Calculated properties

When Br1 Cd1 F5 K1 Sb1 in P1 is calculated with SG4, the relative permittivity εr (electronic contribution, averaged over directions) is 2.600 and the long-wavelength refractive index n∞ averaged over polarisation directions is 1.613.

When C4 Cd3 N8 Zn1 in R3̄m is calculated with PBEsol, the relative permittivity εr (electronic contribution, averaged over directions) is 4.658, the long-wavelength refractive index n∞ averaged over polarisation directions is 2.158 and the birefringence (ne − no) is 0.754.

We ran PBEsol on B1 In1 N2 in P4̄m2 (remark: doubtful) and found that its relative permittivity εr (electronic contribution, averaged over directions) is 8.309 and its long-wavelength refractive index n∞ averaged over polarisation directions is 2.882.

We ran PBEsol on SrCdOTe in Cmc21 (remark: doubtful) and found that its relative permittivity εr (electronic contribution, averaged over directions) is 6.066 and its long-wavelength refractive index n∞ averaged over polarisation directions is 2.463.

When F6 In1 Ta1 in Fm3̄m is calculated with r²SCAN, the relative permittivity εr (electronic contribution, averaged over directions) is 2.035, the long-wavelength refractive index n∞ averaged over polarisation directions is 1.426 and the birefringence (ne − no) is 0.000.

When Rb2NaIrCl6 in Fm-3m is calculated with PBEsol, the relative permittivity εr (electronic contribution, averaged over directions) is 3.227, the long-wavelength refractive index n∞ averaged over polarisation directions is 1.796 and the birefringence (ne − no) is 0.000.

When Ag1 Br1 in P4₂/mnm is calculated with r²SCAN, the relative permittivity εr (electronic contribution, averaged over directions) is 3.882 and the long-wavelength refractive index n∞ averaged over polarisation directions is 1.970. As measured, Ag1 Br1 (Fm-3m) has an electronic permittivity of 4.62 (298 K). As measured, Ag1 Br1 (bromargyrite, Fm-3m) has a refractive index of 2.252 (at 589 nm).

When Cs2 Hf1 Na2 Te4 in C222 is calculated with PBEsol, the relative permittivity εr (electronic contribution, averaged over directions) is 4.327 and the long-wavelength refractive index n∞ averaged over polarisation directions is 2.080.

When In3AlP3As in R3m (on the lattice of In3AlP3Sb) is calculated with r²SCAN (remark: doubtful), the relative permittivity εr (electronic contribution, averaged over directions) is 9.954 and the long-wavelength refractive index n∞ averaged over polarisation directions is 3.155.

We ran PBEsol on Au1 Be1 O4 V1 in I4̄ (on the lattice of BeAgVO4) (remark: doubtful) and found that its relative permittivity εr (electronic contribution, averaged over directions) is 6.360 and its long-wavelength refractive index n∞ averaged over polarisation directions is 2.522.

When BaO2 in Immm is calculated with LDA, the relative permittivity εr (electronic contribution, averaged over directions) is 3.619 and the long-wavelength refractive index n∞ averaged over polarisation directions is 1.902. Experimentally, BaO2 (I4/mmm) has a refractive index of 1.85 (at 589 nm, greatest principal value).

When chalcopyrite CuGaTe2 in I-42d is calculated with r²SCAN (remark: doubtful), the relative permittivity εr (electronic contribution, averaged over directions) is 11.70 and the long-wavelength refractive index n∞ averaged over polarisation directions is 3.420. In experiments on it, the electronic permittivity is 8 (298 K, from refractive index squared) and the refractive index is 2.83 (at 2480 nm).

When Ca2 O4 Sn1 in Pbam is calculated with PBEsol, the relative permittivity εr (electronic contribution, averaged over directions) is 4.012 and the long-wavelength refractive index n∞ averaged over polarisation directions is 2.003.

When Ba3 Cl8 Sr1 in Pm3̄m is calculated with PBEsol, the relative permittivity εr (electronic contribution, averaged over directions) is 3.042, the isotropic average of the lattice thermal conductivity tensor at 300 K is 2.016 W m⁻¹ K⁻¹, the Tr(κL)/3 at 300 K with zero isotopic mass variance is 2.029 W m⁻¹ K⁻¹, the long-wavelength refractive index n∞ averaged over polarisation directions is 1.744 and the birefringence (ne − no) is 0.000.

We ran PBEsol on As7 Ca5 P1 in Cm (remark: doubtful) and found that its relative permittivity εr (electronic contribution, averaged over directions) is 12.62 and its long-wavelength refractive index n∞ averaged over polarisation directions is 3.553.

When Ag2InGaO4 in P-3m1 is calculated with PBEsol (remark: doubtful), the relative permittivity εr (electronic contribution, averaged over directions) is 5.987 and the long-wavelength refractive index n∞ averaged over polarisation directions is 2.447.

When Bi1 O5 V1 in C2/c is calculated with PBEsol (remark: doubtful), the relative permittivity εr (electronic contribution, averaged over directions) is 5.118 and the long-wavelength refractive index n∞ averaged over polarisation directions is 2.262.

When HgZn3S4 in R3m is calculated with r²SCAN (remark: doubtful), the relative permittivity εr (electronic contribution, averaged over directions) is 6.176 and the long-wavelength refractive index n∞ averaged over polarisation directions is 2.485.

We ran PBEsol on As1 Br3 Zn3 in Pm (remark: doubtful) and found that its relative permittivity εr (electronic contribution, averaged over directions) is 5.349 and its long-wavelength refractive index n∞ averaged over polarisation directions is 2.313.

When zinc-blende BeSe in F4̄3m (+1% biaxial strain in the (001) plane) is calculated with LDA, the relative permittivity εr (electronic contribution, averaged over directions) is 6.103, the long-wavelength refractive index n∞ averaged over polarisation directions is 2.470 and the birefringence (ne − no) is -0.016. In the lab, unstrained BeSe (F-43m) shows an electronic permittivity of 6.1.

We ran r²SCAN on γ-Mg₂GeO₄ and found that its relative permittivity εr (electronic contribution, averaged over directions) is 3.168, its long-wavelength refractive index n∞ averaged over polarisation directions is 1.780 and its birefringence (ne − no) is 0.000. When it is measured, the refractive index is 1.768 (spinel, at 589 nm).

When Ba2 Bi1 K1 O5 in Immm (-3% biaxial strain in the (010) plane, other dimensions held) is calculated with r2SCAN+D3(BJ), the relative permittivity εr (electronic contribution, averaged over directions) is 3.901 and the long-wavelength refractive index n∞ averaged over polarisation directions is 1.975.

We ran AK13 on CaSn3O4 in P-62c and found that its relative permittivity εr (electronic contribution, averaged over directions) is 5.646 and its long-wavelength refractive index n∞ averaged over polarisation directions is 2.376.

We ran PBEsol on Br4 Li1 Na3 in Pm3̄m and found that its relative permittivity εr (electronic contribution, averaged over directions) is 3.049, its long-wavelength refractive index n∞ averaged over polarisation directions is 1.746 and its birefringence (ne − no) is 0.000.